Computed values

PET-OMAD-S (machine-learned potential) gives PdPtSbP (P3m1) an E<sub>f</sub> of -0.3 eV/atom.
r2SCAN meta-GGA predicts that ZnCdSi<sub>2</sub>O<sub>6</sub> (R3) (+4.5% biaxial strain parallel to (0001), zero out-of-plane strain) has a computed electronic band gap of 3.1 eV.
BLYP gives La3Ru8B6 (Fmmm) a density of states within about 0.4 eV of the Fermi energy of 0.672 states/eV per atom.
DFT (PBE) predicts that Hf2Zr3N5 (R-3m) (-1.5% biaxial strain in the (0001) plane) has a lattice parameter a of 3.184 angstrom, a unit-cell parameter c of 40.11 angstrom, a ρ<sub>calc</sub> of 9.909 g/cc, a nearest-neighbor distance averaged over all atoms of 2.259 angstrom, a d<sub>min</sub>(Zr–first shell) of 2.276 angstrom and a longest Zr–neighbour distance in the first coordination sphere of 2.309 angstrom.
DFT (PBE) predicts that Pb<sub>2</sub>GaMn<sub>2</sub> (P4/m) has a volume per atom of 22 Å3/atom.
PBE+D3(BJ) gives zinc-blende BeSe (F-43m) (-3.6% uniaxial strain along [111]) an energy difference ΔE with respect to the unstrained lattice of 11.70 meV atom⁻¹ and a uniaxial stress (tension positive) of -6.218 GPa.
DFT (PBEsol) gives Sr<sub>3</sub>Ba (Fm-3m) an elastic stiffness constant C<sub>44</sub> of 12.86 GPa and a Poisson's ratio from the Hill-averaged bulk and shear moduli of 0.274.
DFT-LDA gives Ti<sub>3</sub>NbC<sub>4</sub> (Pmmm) ((001)-plane biaxial strain: +1.2%) (remark: doubtful: the k-mesh, or the interpolation on it, may be too coarse) a density of states within about 0.2 eV of the Fermi energy of 0.253 states/eV per atom.
DFT (PBEsol) predicts that Na2Zn2CSe (P4mm) (+1.5% uniaxial strain along [110]) (remark: doubtful) has a m<sub>h</sub>* (harmonic average over directions) of 0.788 m0.
PET-OMat-S (machine-learned potential) predicts that CoNiAl2 (Cmmm) (remark: without LO-TO splitting) has a highest-frequency Γ mode without LO–TO splitting of 371 1/cm.
DFT (PBEsol) gives L10 AuCu (P4/mmm) (-0.5% biaxial strain in the (001) plane) a density of states within about 0.2 eV of the Fermi energy of 0.274 states/eV per atom and an avg. in-plane stress (+ = tension) of -0.856 GPa.
DFT (PBEsol) gives SnHfO<sub>4</sub> (Cmmm) ((001)-plane biaxial strain: +1%) a longest Sn–neighbour distance in the first coordination sphere of 2.094 angstrom and an out-of-plane strain ε<sub>⊥</sub> for the (001) orientation of -0.627 %.
MACE-MPA-0 (machine-learned potential) predicts that cubic potassium hexabromorhenate (Fm-3m) ((111)-plane biaxial strain: -2%) (remark: not the ground state) has an energy difference ΔE with respect to the unstrained lattice of 1.858 meV atom⁻¹ and an avg. in-plane stress (+ = tension) of -0.465 GPa.
RPBE predicts that mercury sulfide (P6<sub>3</sub>mc) (at 12 GPa) has a volume per atom of 24 Å3/atom. In the lab, HgS (F-43m) at ambient pressure shows a volume of 25.05 Å³/atom (diffraction).
HSE06 hybrid DFT gives an ultrathin sheet of nickel iodide a largest single-site spin moment (m<sub>max</sub>) of 1.499 Bohr magnetons.
DFT (PBEsol) predicts that In6GaAlN8 (P3m1) (-4.5% uniaxial strain along [0001], other dimensions held) has a computed direct band gap of 0.537 eV.
DFT (PBE) predicts that Mg<sub>2</sub>KRbF<sub>6</sub> (P4/mmm) ((001)-plane biaxial strain: -1.6%) has a volume per atom of 14 Å3/atom.
DFT (PBE) gives MoLi<sub>6</sub>O<sub>6</sub> (R-3) a ρ<sub>calc</sub> of 3.002 g/cc, a nearest-neighbor distance averaged over all atoms of 1.924 angstrom, a lattice parameter a of 5.730 angstrom, a unit-cell parameter c of 13.63 angstrom and a mean bond length between the Mo site and its 6 nearest neighbours of 1.940 angstrom.
DFT (PBE) predicts that beta-silicon nitride (initialized in the P63 phase) has an E<sub>f</sub> of -1.1 eV/atom. When it is measured, the formation enthalpy is -828 kJ/mol, or -1.226 eV/atom (powder, 298.15 K, fluorine combustion calorimetry).
DFT (PBEsol) predicts that NiNb<sub>2</sub>Ti<sub>5</sub>Si<sub>8</sub> (Pm) (+2% biaxial strain parallel to (001), zero out-of-plane strain) has a nearest-neighbor distance averaged over all atoms of 2.459 angstrom, a d<sub>min</sub>(Nb–first shell) of 2.547 angstrom and a longest Nb–neighbour distance in the first coordination sphere of 2.784 angstrom.
DFT (PBE) predicts that an ultrathin sheet of SnSb<sub>2</sub>Te<sub>4</sub> (biaxially strained in plane by +0.75%) has a m<sub>h</sub>* (harmonic average over directions) of 0.419 m0.
DFT (PBE) gives Ge2ZrHfO6 (P4/mmm) a ρ<sub>calc</sub> of 6.095 g/cc, a nearest-neighbor distance averaged over all atoms of 2.221 angstrom, a lattice parameter a of 4.113 angstrom, a unit-cell parameter c of 8.229 angstrom and a mean bond length between the Hf site and its 6 nearest neighbours of 2.052 angstrom.
r2SCAN meta-GGA gives Fe<sub>6</sub>Ti<sub>2</sub>LiO<sub>13</sub> (P1) a largest single-site spin moment (m<sub>max</sub>) of 4.110 Bohr magnetons.
SevenNet-l3i5 (machine-learned potential) gives NbTiO<sub>4</sub> (I-4m2) a volume per atom of 13 Å3/atom.
PET-OMat-S (machine-learned potential) predicts that TiVO4 (Pc) (+0.75% biaxial strain in the (001) plane) has a volume per atom of 11 Å3/atom.
MACE-MPA-0 (machine-learned potential) predicts that CdSnSi2O7 (C2) has a wavenumber of the lowest-lying optical phonon at the Brillouin zone centre (negative if imaginary) of 46.74 1/cm.
r2SCAN meta-GGA predicts that ScInN2 (Cm) (remark: doubtful: it includes the strain energy of another functional's geometry) has an E<sub>f</sub> of -1.1 eV/atom.
PET-OMat-S (machine-learned potential) predicts that ZrSi<sub>5</sub>N<sub>8</sub> (I-4) has an incompressibility of 218 GPa.
SevenNet-0 (machine-learned potential) predicts that MoW<sub>2</sub>TaP<sub>4</sub> (Pmm2) (under uniaxial strain of +1% in the [100] direction) has a volume per atom of 15 Å3/atom.
DFT (PBE) gives Pb3ZrTi2O9 (P4mm) (+2.4% biaxial strain in the (100) plane) (remark: doubtful) a m<sub>h</sub>* (harmonic average over directions) of 0.712 m0.
DFT (PBE) predicts that CaBa<sub>3</sub>Cl<sub>8</sub> (Pm-3m) has a static ε<sub>r</sub> of 11.
PET-MAD-S 1.6 (machine-learned potential) gives V2TaMoP4 (P-6m2) (-1% biaxial strain in the (0001) plane) an energy difference ΔE with respect to the unstrained lattice of 2.734 meV atom⁻¹ and an avg. in-plane stress (+ = tension) of -3.218 GPa.